| Crystal | Space group | Theory | Volume [Å³ per atom] | measured |
|---|---|---|---|---|
| cubic CaTh3N4 | Pm-3m | r2SCAN | 17 | - |
| cubic FeZn6 | Fm-3m | r2SCAN | 14 | - |
| WFe2 | P63/mmc | r2SCAN | 13 | - |
| tetragonal ordered Mg0.5Cd0.5Se | P-4m2 | r2SCAN+rVV10 | 27 | - |
| rhombohedral Sc3MgCo8 | R3m | r2SCAN | 14 | - |
| orthorhombic AgZnPS4 | Pna2_1 | HSE06 | 21 | volume = 20.59 Å³/atom (diffraction) |
| tetragonal NiRh3 | I4/mmm | r2SCAN | 13 | - |
| Y4NiMn3O12 | P-1 | r2SCAN | 11 | - |